First-principles data

crystal; space group; case; theory; remark; result; expt.
Ni-Ag compound NiAg3; #123; -; revPBE; -; mean Fermi velocity 5.471 10⁵ m/s; -
MgF2; P63/mmc; -; PBEsol; -; bulk modulus 76 GPa; MgF2 (rutile, P42/mnm): bulk modulus = 99.57 GPa (polycrystal, 298 K, isothermal, ultrasonic pulse)
ScAgPBr; #160; -; MACE-MPA-0 (machine-learned potential); -; "elastic constant C11 80.35 GPa; elastic constant C12 22.67 GPa; elastic constant C13 -3.10 GPa; elastic constant C33 15.89 GPa; elastic constant C44 -2.82 GPa"; -
Ca-Mn-Bi compound CaMnBi2; #129; (100) biaxial strain, ε = +2.4%; PBEsol; -; volume 27 Å³/atom; unstrained CaMnBi2 (P4/nmm): volume = 28.05 Å³/atom (diffraction)
CuSbS2; Pnma; +0.5% uniaxial strain along [001]; PBEsol; -; "energy relative to the unstrained cell 0.085 meV/atom; uniaxial stress, positive in tension 0.358 GPa"; -
Na-Ag-Bi compound NaAg4Bi2; #166; -; PBE; -; density of states within about 0.2 eV of the Fermi level 0.308 states/eV per atom; -
cobalt chloride (CoCl2); -; two-dimensional crystal, ε_biax = +3.6% in plane; PBE; -; "largest spin moment on one atom 2.528 μB; energy relative to the unstrained cell 13.96 meV/atom; mean in-plane stress, positive in tension 1.607 N/m"; -
demicheleite-(Br) (bismuth sulfobromide); #62; ε = +3.6% along [010], all other strain components zero; LDA; -; mean electron effective mass 0.41 m_e; -
Hf2CoNi3Si4; C222; -; PBEsol; -; "density of states within about 0.2 eV of the Fermi level 0.551 states/eV per atom; spin polarisation near the Fermi level 3.86 %; largest spin moment on one atom 0.475 μB"; -
Ni-In compound NiIn2; #140; -; r²SCAN; doubtful; density of states within about 0.2 eV of the Fermi level 0.437 states/eV per atom; -
YAgSTe; Pmm2; on the lattice of ScAgSTe; PBEsol; doubtful; hole mass (harmonic mean over directions) 0.304 m_e; -
silver copper vanadium oxide AgCuV2O6; #63; -; PBE+U; -; "lattice constant a 7.411 Å; lattice constant b 7.683 Å; lattice constant c 7.398 Å"; -
zinc cadmium sulfide Zn4CdS5; #119; -; PBEsol; -; lowest optical phonon at the zone centre (negative if imaginary) 55.22 cm⁻¹; -
Li6CSe; P-6m2; at 12 GPa; PBEsol; -; density of states within about 0.2 eV of the Fermi level 0.106 states/eV per atom; -
GaB2AsSb2; #156; -; PBE; -; volume 20 Å³/atom; -
SnSSe; -; two-dimensional crystal; LAK; -; ionization energy 6.5 eV; -
titanium vanadium oxide TiVO4; #30; ε_[001] = -1%, uniaxial; PBEsol; -; net magnetic moment 0.2 μB/atom; -
In2NP; R3m; +2% biaxial strain in the (0001) plane; PBE; -; "energy relative to the unstrained cell 7.259 meV/atom; mean in-plane stress, positive in tension 2.772 GPa"; -
InAlNa2Si4O12; #5; (001) biaxial strain, ε = +1.2%; mBJ; -; mean electron effective mass 0.54 m_e; -
NaFeTi2O6; P4mm; -; PBE+U; -; formation energy -2.7 eV/atom; -
Ti6C5N; #164; -; SevenNet-0 (machine-learned potential); -; "elastic constant C44 174.0 GPa; Poisson's ratio (Hill average) 0.266; longitudinal speed of sound in a polycrystal 9.832 km/s; transverse speed of sound in a polycrystal 5.553 km/s; elastic Debye temperature 850.8 K"; -
mercury zinc sulfide HgZnS2; #186; -; r²SCAN; -; hole mass (harmonic mean over directions) 0.282 m_e; -
Cd2BeS3; P3m1; -; PBEsol; -; mean electron effective mass 0.18 m_e; -
LiGeH3O3; #33; -; PBE+D3(BJ); -; "density 2.702 g/cm³; mean distance to the nearest neighbour 1.410 Å; lattice constant a 10.75 Å; lattice constant b 5.884 Å; lattice constant c 5.077 Å; mean distance from the Ge site to its first shell of neighbours 1.521 Å"; -